First-principles data

Mg3ZnO4 (Pm-3m, No. 221) was studied in PBEsol on HSE06 bands+SOC, where its direction-averaged μ_e at room temperature equals 312.8 cm²/Vs, its electron mobility parallel to the applied stress at room temperature equals 312.8 cm²/Vs and its μ_n (⊥ stress, avg., 300 K) equals 312.8 cm²/Vs. As measured, unstrained Ca2Sn (Pnma) has a band gap of 0.9 eV (298 K, from conductivity slope or optical absorption edge, not stated which). cubic Ca2Sn (+2% uniaxial strain along [001], other dimensions held) was studied in DFT (PBEsol), where its calculated electronic band gap equals 0.6 eV. RbSnSb (P3m1, No. 156) was studied in DFT (r2SCAN), where its direction-averaged hole mass m_h (harmonic mean) equals 0.252 m₀. Within DFT (PBEsol), BaSrMgSb2 (Cmc2_1, No. 36) is found to have an incompressibility of 32 GPa. Sn2SSe2Te (P3m1, No. 156) was studied in SCAN+rVV10, where its average volume per atom equals 27 Å³ per atom. Cd2MgSeTe2 (C2, No. 5) was studied in DFT (r2SCAN), where its direction-averaged hole mass m_h (harmonic mean) equals 0.439 m₀. Ti4PtZn (P4/mmm, No. 123) was studied in PET-OMat-S (machine-learned potential), where its average volume per atom equals 16 Å³ per atom. InTi2AlSb4 (R3m, No. 160) was studied in SevenNet-0 (machine-learned potential), where its modulus of rigidity (Hill average) equals 4.21 GPa, its Hill Young's modulus E_H equals 12.23 GPa, its elastic modulus C11 equals 56.32 GPa, its elastic modulus C12 equals 50.17 GPa, its elastic modulus C13 equals 34.24 GPa and its elastic modulus C33 equals 52.42 GPa. HfGeO4 (C2/m, No. 12) was studied in DFT (PBEsol), where its Debye temperature derived from elastic moduli equals 318.3 K. Within hybrid DFT (HSE06), KNaCa2Br6 (R3, No. 146) is found to have a D_calc of 3.053 g/cm³, a ⟨d_NN⟩ of 2.939 Å, a cell length a of 7.648 Å, a unit-cell edge length c of 20.02 Å and an average Ca-site bond length (6 nearest neighbors) of 2.914 Å. Li6AsSb (P-6m2) was studied in LDA+SOC (remark: doubtful: the gap is so narrow that the bands may be inverted), where its m_e* equals 0.28 m₀. YScAlN3 (P3m1) was studied in DFT (LDA), where its calculated minimum vertical band gap equals 1.331 eV. Gd4Pd3PtBi4 (P-43m, No. 215) was studied in DFT (r2SCAN), where its heat of formation equals -1.0 eV atom⁻¹. Within DFT (r2SCAN), WSe3 (Im-3) (-2% biaxial strain in the (001) plane) is found to have a D_calc of 8.057 g/cm³, a ⟨d_NN⟩ of 2.464 Å, a distance from tungsten to the closest atom in its first coordination shell of 2.457 Å, a longest W–neighbour distance in the first coordination sphere of 2.484 Å and a strain perpendicular to the (001) plane of 0.850 %. Measurements on Zr0.5Nb0.5C (alloy, Fm-3m) find a resistivity of 68 μΩ cm (before irradiation). Within DFT (r2SCAN), ZrNbC2 (R-3m, No. 166) is found to have a basal-plane resistivity due to electron-phonon scattering at room temperature of 24.36 uOhm cm, a phonon resistivity ρ_ph parallel to c at room temperature of 20.70 uOhm cm, an electron-phonon coupling strength λ of 0.646 and an electronic MFP λ_e (T = 300 K) of 4.940 nm. Within MACE-MPA-0 (machine-learned potential), Sr2AgSb (R-3m) is found to have an incompressibility of 27 GPa. In experiments on CdPo (F-43m), the volume is 37.01 Å³/atom (diffraction). Within OFR2, CdPo (F-43m, No. 216) is found to have an average volume per atom of 37 Å³ per atom. Sc3SeP2 (Immm, No. 71) was studied in DFT (r2SCAN), where its heat of formation equals -1.8 eV atom⁻¹. Within hybrid DFT (HSE06), TiWSSe3 (P3m1, No. 156) is found to have a calculated electronic band gap of 0.0 eV. RbK2TaSe4 (I-42m) was studied in MACE-MPA-0 (machine-learned potential) (remark: doubtful: the cell is unstable against strain in DFT), where its elastic modulus C11 equals 29.75 GPa, its elastic modulus C12 equals 11.76 GPa, its elastic modulus C13 equals 9.10 GPa, its elastic modulus C33 equals 22.53 GPa and its elastic modulus C44 equals 3.34 GPa. Within HISS, TaMnFeSn (F-43m, No. 216) is found to have an incompressibility of 247 GPa. Within PET-MAD-S 1.6 (machine-learned potential), IrIn2 (P-62m, No. 189) is found to have an elastic modulus C44 of 54.15 GPa, a ν_VRH of 0.376, a longitudinal sound velocity v_l (polycrystalline) of 3.296 km/s, a transverse sound velocity v_t of the polycrystalline aggregate of 1.472 km/s and a Debye temperature derived from elastic moduli of 184.2 K. Within SevenNet-l3i5 (machine-learned potential), LaNi2Ga5 (Immm, No. 71) is found to have a heat of formation of -0.5 eV atom⁻¹. As measured, unstrained CdGa2O4 (Fd-3m) has a band gap of 3.5 eV (powder, diffuse reflectance). Within HSE03, CdGa2O4 (Fd-3m) (on the lattice of ZnGa2O4) is found to have a calculated minimum vertical band gap of 3.941 eV. Cu2Al3GaO8 (R-3m) was studied in DFT (PBEsol), where its mean density of states in a window of roughly ±0.4 eV centred on E_F equals 0.472 states/eV per atom, its spin polarization near E_F equals -69.88 %, its modulus of rigidity (Hill average) equals 55.91 GPa, its Hill Young's modulus E_H equals 153.0 GPa, its maximum phonon frequency at Γ (simulation cell) equals 705.9 cm⁻¹ and its maximum local spin moment equals 0.625 μ_B. Sc2Rh6B (Fm-3m, No. 225) (on the lattice of Ti2Rh6B) was studied in DFT (PBEsol), where its electrical resistivity at 300 K equals 9 uOhm cm. Within MS1, MgZn3Se3Te (P3m1) (remark: doubtful: it includes the strain energy of another functional's geometry) is found to have a heat of formation of -0.8 eV atom⁻¹. In2AlGaSbAs3 (Cm, No. 8) was studied in DFT (PBEsol), where its modulus of rigidity (Hill average) equals 29.68 GPa, its Hill Young's modulus E_H equals 75.93 GPa, its maximum phonon frequency at Γ (simulation cell) equals 344.8 cm⁻¹, its mixing energy relative to In2Al2SbAs3 and In2Ga2SbAs3 in the Cm structure equals 9.465 meV/atom, its ν_VRH equals 0.279 and its empirically estimated Vickers hardness equals 4.481 GPa. MgHgZnSe3 (P3m1, No. 156) was studied in r2SCAN+D4 (remark: doubtful), where its average electronic part of the relative permittivity equals 6.962 and its long-wavelength refractive index n_∞ averaged over polarisation directions equals 2.639. InGa3P3Sb (R3m, No. 160) was studied in DFT (r2SCAN) (remark: without LO-TO splitting), where its highest Γ-point phonon frequency equals 365 cm⁻¹. Sc2CS (R3m, No. 160) (+2% biaxial strain in the (0001) plane, other dimensions held) was studied in DFT (PBEsol) (remark: without LO-TO splitting), where its highest Γ-point phonon frequency equals 514 cm⁻¹. MgRh2NiC (P4/mmm, No. 123) was studied in DFT (PBEsol), where its average volume per atom equals 12 Å³ per atom.